Crystal, Space group, System, lab value, Method, Remark, Result
Na2S, Pmm2, -, Na2S (Fm-3m): volume 23.39 Å³/atom (diffraction), r2SCAN, -, cell volume per atom 23.9 Å³ per atom
LiFeW3Cl12, P312, -, -, r2SCAN+U+rVV10, the magnetic order is undecided, net magnetization 0.06 μB/atom
AlMgLa(001) slab, Imma, -, -, r2SCAN, -, electron work function 2.93 eV
CsTmZnTe3, Cmcm, -, -, PBE, 4f levels left out, theoretical E_g 1.40 eV
TcLaO2N, Pnma, -, -, r2SCAN, -, cell volume per atom 12.5 Å³ per atom
TcAu2Br6, I4/m, -, -, r2SCAN+rVV10, -, net magnetization 0.00 μB/atom
TlKO2, R-3m, -, -, AFQMC on cohesion (against r2SCAN), -, ΔE_coh (AFQMC − DFT) 0.04 eV/atom
niningerite (MgS), -, -, "density 2.7 g/cm³, cohesive energy 185 kcal/mol (six-coordinate structure)", r2SCAN, -, crystal density 2.66 g/cm^3; energy above the convex hull of competing phases -842 meV per atom; cohesive energy of the solid 4.01 eV/atom
ZrPbO4, P2/c, -, -, r2SCAN, -, net magnetization 0.00 μB/atom
In4Cu5S9, C2, -, -, PBE, -, cell volume per atom 21.4 Å³ per atom
La3EuIr2Si6, P6/mmm, -, -, r2SCAN, -, crystal density 7.20 g/cm^3; energy above the convex hull of competing phases 1 meV per atom; cohesive energy of the solid 5.63 eV/atom; density of states at the Fermi level 0.38 per eV per atom
ordered Sn0.5Si0.5O2, I4_1/amd, -, -, r2SCAN, -, crystal density 5.52 g/cm^3; cohesive energy of the solid 5.51 eV/atom
PdNa2Sb2, Cmcm, -, -, r2SCAN+rVV10, -, theoretical E_g 0.14 eV
Mo2ZrO8, P2_13, -, "Mo2ZrO8 (α, P-31c): bulk modulus 17 GPa", r2SCAN+U, -, bulk elastic modulus 88 GPa
Ca2Lu2S5, Cm, -, -, r2SCAN+rVV10, -, cell volume per atom 22.7 Å³ per atom
PbNiO3, Pnma, -, -, PBE+U, -, net magnetization 0.00 μB/atom
NiMo4Ta4Se, P4/nmm, -, -, r2SCAN+rVV10, -, formation energy -0.28 eV/atom
GaSe, C2/m, -, "GaSe (phase not stated): formation enthalpy -146.4 kJ/mol, or -0.7587 eV/atom (298 K)", HSE06+D3, -, formation energy -0.63 eV/atom
Fe2RbF7, Pmc2_1, -, -, r2SCAN+U, -, cell volume per atom 14.5 Å³ per atom
Os3ReLu2, P6_3/mmc, no spin, -, r2SCAN, -, crystal density 17.57 g/cm^3; cohesive energy of the solid 7.16 eV/atom; density of states at the Fermi level 0.95 per eV per atom
K3Fe2F7, I4/mmm, -, -, r2SCAN, -, crystal density 3.37 g/cm^3; energy above the convex hull of competing phases 30 meV per atom; cohesive energy of the solid 4.23 eV/atom
W2YLiO8, P2, -, "W2YLiO8 (wolframite type, P2/c): density 6.73 g/cm³ (single crystal)", r2SCAN, -, crystal density 6.64 g/cm^3; energy above the convex hull of competing phases 15 meV per atom; cohesive energy of the solid 6.43 eV/atom
Ta2S4I, P3m1, -, -, r2SCAN+rVV10, -, net magnetization 0.00 μB/atom
SmRh2Si2, I4/mmm, -, -, PBE, -, formation energy -1.10 eV/atom